Calculated properties

With r2SCANh, we obtain for β-manganous sulfide an a-axis length of 5.585 angstrom. In the lab, it shows a = 5.611 Å (sphalerite, 298 K, X-ray diffraction).
With MS2, we obtain for LaAu (space group Pnma, No. 62) an a-axis length of 7.587 angstrom, a lattice constant b of 4.814 angstrom and a c-axis length of 5.861 angstrom. In the lab, it shows a = 7.605 Å (single crystal, 295 K, single-crystal X-ray diffraction, on the paper's own axes).
With r²SCAN, we obtain for gamma-copper monochloride an a-axis length of 5.357 angstrom. In experiments on it, a = 5.416 Å (sphalerite, 298 K).
With revPBE, we obtain for cubanite (CuFe2S3) (space group Pnma) an a-axis length of 6.311 angstrom, a lattice constant b of 11.083 angstrom and a c-axis length of 6.435 angstrom. When it is measured, a = 6.234, b = 11.12, c = 6.468 Å (X-ray focusing powder camera, on the paper's own axes).